First-principles data

Within DFT-r2SCAN, CsAg2TlCl4 (P2/m) (on the lattice of CsK2TlCl4) is found to have a nearest-neighbor distance averaged over all atoms of 2.661 Å and an average distance from the Ag site to its 6 nearest neighbors of 3.120 Å.
monoclinic Cu2In2STeSe2 (No. 5) was studied in PET-MAD-S 1.6 (machine-learned potential), where its K$_{0}$ equals 57 GPa.
Within DFT-r2SCAN, LuAP (R$\bar{3}$c) (keeping the LaAlO$_{3}$ lattice) is found to have a nearest-neighbor distance averaged over all atoms of 2.006 Å and an average distance from the Lu site to its 12 nearest neighbors of 2.702 Å.
Within CHGNet 0.3.0+D3(BJ) (machine-learned potential), yttrium pyrogermanate (C2/m) is found to have a V/N of 14 Å3/atom. Measurements on Y2Ge2O7 (P41212) find a volume of 13.02 Å³/atom (diffraction).
Within DFT-HSE06, InBNP (R3m) (at 10 GPa) is found to have a calculated E$_{g}$ (direct) of 1.100 eV.
Within DFT-r2SCAN, TiFeCoGa (F$\bar{4}$3m) (remark: doubtful: the gap is so narrow that the bands may be crossed or inverted) is found to have a calculated electronic band gap of 0.1 eV.
TaMoW$_{6}$ (Cmmm) was studied in DFT-r2SCAN, where its density of electronic states g(E) within roughly 0.2 eV on either side of the Fermi level equals 0.388 states/eV per atom.
Within r²SCAN+D3(BJ), Li$_{2}$AlGaI$_{8}$ (C2) (remark: doubtful: it includes the strain energy of another functional's geometry) is found to have a ΔH$_{f}$ of -1.2 eV per atom.